LDA gives Ga2ScBP4 (Pm) a computed bandgap of 0.53 eV.
PET-MAD-S 1.6+D3(BJ) (machine-learned potential) gives potassium hexafluorosilicate (Fm-3m) (biaxially strained by -0.5% in the (111) plane) a strain energy per atom of 0.157 meV per atom and a mean in-plane stress (negative in compression) of -0.311 GPa.
PBE predicts that distrontium rhodate (I4/mmm) (external pressure of 6 GPa) has a DOS within ~0.2 eV of EF of 0.429 states/eV per atom, a spin polarization near EF of -39.29 % and a largest atomic spin magnetic moment of 0.634 μB.
r2SCAN predicts that Al2AsSb (P3m1) has a V/N of 26.1 Å³/atom.
r2SCAN gives Hf3GeO8 (Cmmm) a ΔEf of -3.12 eV/atom.
GLLB-SC gives ordered Ge0.5Si0.5O2 (P2_1/c) (uniaxial [001] strain of +2%, laterally clamped) a directional harmonic mean hole mass ⟨1/mh*⟩⁻¹ of 1.553 m0.
r²SCAN0 gives Nb2NaCsO6 (P4/mmm) a computed bandgap of 3.58 eV.
PBE gives TaSbO5 (Pm) (+1.6% biaxial (100) strain at constant perpendicular cell length) an effective mass of electrons of 0.46 m0.
PBEsol gives Sn3HfO8 (Pmmm) (external pressure of 6 GPa) an effective mass of electrons of 0.21 m0.
r2SCAN gives Mg4AuAs3 (P-6m2) a DOS within ~0.2 eV of EF of 0.279 states/eV per atom.
PBE gives WTiO5 (Pmm2) (in the SnWO5 lattice) a directional harmonic mean hole mass ⟨1/mh*⟩⁻¹ of 2.396 m0.
PBEsol gives SrTl2 (P63/mmc) (on the lattice of BaTl2) a nearest-neighbor distance averaged over all atoms of 3.250 Å and an average Sr-site bond length (14 nearest neighbors) of 3.766 Å.
Experimentally, SnCs2Se3 (C2/m) has a volume of 41.20 Å³/atom (diffraction). r2SCAN gives SnCs2Se3 (C2/m) a V/N of 41.3 Å³/atom.
PBE predicts that SnGe6Pb (Pm) has a V/N of 27.7 Å³/atom.
PBEsol gives GeSi5 (Amm2) (remark: doubtful: it includes the strain energy of another functional's geometry) a ΔEf of 0.02 eV/atom.
vdW-DF-C09 gives Sr2SbVO6 (Pm) a DOS within ~0.2 eV of EF of 0.179 states/eV per atom, a spin polarization near EF of 72.34 % and a largest atomic spin magnetic moment of 0.655 μB.
PET-OMat-S (machine-learned potential) gives Al2Ta5C3 (R-3m) a Voigt–Reuss–Hill shear modulus of 124.5 GPa, a modulus of elasticity (Hill average) of 310.6 GPa, a single-crystal elastic constant C11 of 354.7 GPa, a single-crystal elastic constant C12 of 111.8 GPa, a single-crystal elastic constant C13 of 145.0 GPa and a single-crystal elastic constant C33 of 329.4 GPa.
PBE+D3(BJ) gives TiMo2ReS8 (Pmm2) (+0.5% biaxial strain in the (010) plane) a computed bandgap of 0.00 eV.
RPBE predicts that Ga5AlAs6 (P31m) (remark: doubtful: it includes the strain energy of another functional's geometry) has a ΔEf of -0.34 eV/atom.
PBE gives ordered Sn0.5Si0.5O2 (Cc) a Voigt–Reuss–Hill shear modulus of 11.67 GPa, a modulus of elasticity (Hill average) of 29.46 GPa, a Poisson's ratio (Hill) of 0.263, a speed of sound (longitudinal, polycrystalline) of 3.655 km s⁻¹ and a transverse acoustic velocity vT in polycrystalline form of 2.073 km s⁻¹.
PBEsol predicts that BiAgK2 (Cmcm) has a directional harmonic mean hole mass ⟨1/mh*⟩⁻¹ of 1.278 m0.
PBEsol gives Co2NBr (P-4m2) (on the lattice of Co2NCl) (remark: doubtful) a DOS within ~0.2 eV of EF of 0.466 states/eV per atom.
PBE gives MnBa3Sb3 (Cmce) a net spin moment of 0.57 Bohr magnetons per atom.
PBEsol gives a nanosheet of ordered Bi2Se0.5Te2.5 (εyy = +3.6%, other strain components zero, y in-plane and ⊥ shortest lattice vector) a strain energy per atom of 7.149 meV per atom and a 2D uniaxial stress σ (positive in tension) of 1.975 N/m.
GW (G0W0@PBEsol) predicts that TiLaAgO4 (I4mm) has a computed smallest direct gap of 3.698 eV.
PBE predicts that LaYAl2O6 (P4/mmm) (remark: doubtful) has a directional harmonic mean hole mass ⟨1/mh*⟩⁻¹ of 0.863 m0.
PBEsol gives CoNiAl2 (P4/mmm) (at 3 GPa) (remark: without LO-TO splitting) a highest Γ-point phonon frequency of 395 cm⁻¹.
PBE predicts that CrZr3N4 (R-3m) (on the lattice of CrNb3N4) (remark: doubtful) has a DOS within ~0.2 eV of EF of 0.256 states/eV per atom and a largest atomic spin magnetic moment of 2.031 μB.
PBE+D4 predicts that a nanosheet of indium sulfide has a valence band maximum below the vacuum level of 6.08 eV.
r2SCAN predicts that Mo3Ti3Si4 (Amm2) has a computed bandgap of 0.00 eV.
vdW-DF2 gives CuCo5 (P-62m) (uniaxial [1-100] strain of +3.6%, laterally clamped) a DOS within ~0.2 eV of EF of 0.757 states/eV per atom, a spin polarization near EF of -62.01 % and a largest atomic spin magnetic moment of 1.618 μB.
PBE+rVV10L gives NiAlNb2 (Pmm2) (external pressure of 8 GPa) a D(EF) of 0.947 states/eV per atom and an avg. Fermi velocity vF of 2.608 10⁵ m/s.